compound, space group, system, method, remark, result, lab value
Sr2HfPbO6, P4/mmm, -, PBE, -, formation energy -2.44 eV per atom, -
HfSn₂GeO₈, Pmmm, (100) in-plane biaxial strain of +1.6%, r²SCAN, -, volume 11.8 Å³ per atom, -
Sc2GaAlO6, R3, at 7.5 GPa, PBEsol, doubtful: the result may have an error that comes from the set-up or the analysis, electron effective mass 2.96 electron masses, -
Ga₂AlPAs₂, I4̄m2, (100) in-plane biaxial strain of -3.6%, PBEsol+D3(BJ), -, "hole mass (harmonic mean over directions) 0.205 m_e; energy relative to the unstrained cell 29.11 meV/atom; mean in-plane stress, positive in tension -6.101 GPa", -
IrNiGe₂, Pmn2₁, (001) in-plane biaxial strain of +2%, PET-OMAD-S (machine-learned potential), -, volume 14.6 Å³ per atom, -
NaAgO, F4̄3m, -, PET-MAD-S 1.6 (machine-learned potential), -, volume 14.7 Å³ per atom, NaAgO (I-4m2): volume 17.37 Å³/atom (diffraction)
CaCdZnS₃, P3m1, -, vdW-DF-C09, -, volume 24.8 Å³ per atom, -
HfZrS₃Se, P3m1, -, HSE06@PBE, -, theoretical smallest direct gap 2.288 eV, -